{"compound": "orthorhombic BaI₂", "space_group": "Pnma", "method": "PBE", "longest I bond length in the first coordination shell [Å]": 3.646}
{"compound": "rhombohedral BiFeO3", "space_group": "R3c", "system": "+1.5% biaxial strain in the (0001) plane", "method": "HSE06", "magnetization M [Bohr magnetons per atom]": 0.00, "experiment": "BiFeO3 (perovskite): saturation moment per atom 0.01 μB (in a saturating field, 5 K, weak ferromagnetism of canted antiferromagnet, epitaxial film, SQUID magnetometry)"}
{"compound": "Mo2W2Se7Te", "space_group": "P3m1", "method": "PBE+D3(BJ)", "volume [A^3/atom]": 20.3}
{"compound": "A15 V3As", "space_group": "Pm-3n", "system": "+1% biaxial strain in the (110) plane", "method": "r2SCAN", "remark": "without LO-TO splitting", "highest-frequency Γ mode without LO–TO splitting [cm-1]": 315}
{"compound": "trigonal Sb₂GaP₂As", "space_group": "P3m1", "method": "PET-MAD-S 1.6 (machine-learned potential)", "remark": "doubtful: it relaxed to a cell whose proportions differ from the given one's by over 8%", "formation energy from the elements [eV per atom]": 0.00}
{"compound": "hexagonal-diamond Ge", "space_group": "P63/mmc", "system": "at 1.5 GPa", "method": "PBEsol0", "theoretical band gap Eg [eV]": 1.01}
{"compound": "Na3Cl2I", "space_group": "P-3m1", "system": "+2.4% biaxial strain in the (0001) plane, other dimensions held", "method": "PBE", "theoretical band gap Eg [eV]": 3.00}
{"compound": "tetragonal Mn₅CdS", "space_group": "P4/mmm", "method": "PBEsol", "ρ [g/cm³]": 7.599, "⟨dNN⟩ [Å]": 2.390, "a [Å]": 3.752, "unit cell dimension c [Å]": 6.508, "average S-site bond length (8 nearest neighbors) [Å]": 2.285}
{"compound": "hexagonal ordered W₀.₅Mo₀.₅Te₂", "space_group": "P6̄m2", "method": "rev-vdW-DF2", "lowest optical phonon frequency at Γ (imaginary shown as negative) [cm-1]": 23.85}
{"compound": "trigonal Cd₃S₂Se", "space_group": "P3m1", "method": "PBEsol", "ρ [g/cm³]": 5.128, "⟨dNN⟩ [Å]": 2.544, "a [Å]": 4.187, "unit cell dimension c [Å]": 20.49, "average Cd-site bond length (4 nearest neighbors) [Å]": 2.564}
{"compound": "Sc2Al3B3N8", "space_group": "Pm", "system": "at 8 GPa", "method": "PBEsol", "volume [A^3/atom]": 9.1}
{"compound": "monoclinic SrLaMn₃O₇", "space_group": "P2₁", "method": "PBE+U", "volume [A^3/atom]": 14.6}
{"compound": "monoclinic ordered Sn₀.₂₅Ge₀.₇₅Se", "space_group": "Pm", "system": "-2.4% [010] uniaxial strain", "method": "LDA", "hole effective mass mh* harmonically averaged over directions [m₀]": 0.322}
{"compound": "tetragonal ordered Hg₀.₂₅Zn₀.₇₅Ba₀.₅Ca₀.₅O₂", "space_group": "P4/mmm", "method": "SevenNet-0 (machine-learned potential)", "GH [GPa]": 34.62, "Hill Young's modulus EH [GPa]": 90.23, "C11 [GPa]": 150.9, "C12 [GPa]": 95.27, "C13 [GPa]": 25.40, "C33 [GPa]": 120.1}
{"compound": "trigonal Ga₂AlN₃", "space_group": "P3m1", "system": "at 8 GPa", "method": "PBEsol", "hole effective mass mh* harmonically averaged over directions [m₀]": 0.638}
{"compound": "tetragonal Tl₂CdTiTe₄", "space_group": "I4̄2m", "method": "PET-MAD-S 1.6 (machine-learned potential)", "GH [GPa]": 11.20, "Hill Young's modulus EH [GPa]": 28.85, "C11 [GPa]": 34.81, "C12 [GPa]": 15.77, "C13 [GPa]": 13.80, "C33 [GPa]": 50.05}
{"compound": "orthorhombic SrHfO₃", "space_group": "Imma", "method": "PBE0@PBE", "theoretical band gap Eg [eV]": 6.49, "experiment": "SrHfO3 (cubic perovskite, Pm-3m): band gap 6.1 eV"}
{"compound": "tetragonal Bi", "space_group": "P4/nmm", "method": "PBEsol", "volume [A^3/atom]": 33.4, "experiment": "Bi (R-3m): volume 35.39 Å³/atom (diffraction)"}
{"compound": "GeSe", "system": "nanosheet, +1.5% in-plane biaxial strain", "method": "PBE", "conduction band minimum below the vacuum level [eV]": 3.48}
{"compound": "rhombohedral Pb₃Ge₂", "space_group": "R3̄m", "method": "rVV10", "DOS within ~0.2 eV of EF [states/eV per atom]": 0.526}
{"compound": "rhombohedral ordered CdS₀.₂Se₀.₄Te₀.₄", "space_group": "R3m", "method": "Stillinger-Weber (force field)", "lowest optical phonon frequency at Γ (imaginary shown as negative) [cm-1]": 36.19}
{"compound": "Mg3Hg3Se5S", "space_group": "Cm", "system": "+0.5% biaxial strain in the (001) plane", "method": "PBE", "a [Å]": 7.517, "lattice parameter b [Å]": 13.03, "unit cell dimension c [Å]": 7.372, "ρ [g/cm³]": 5.389, "⟨dNN⟩ [Å]": 2.583, "shortest center-to-vertex distance in the Mg coordination polyhedron [Å]": 2.478}
{"compound": "orthorhombic Be₂ZnH₆", "space_group": "C222", "method": "PBEsol", "hole effective mass mh* harmonically averaged over directions [m₀]": 1.119}
{"compound": "trigonal Ga₂AlNAs₂", "space_group": "P3m1", "method": "PBE", "bulk elastic modulus [GPa]": 80}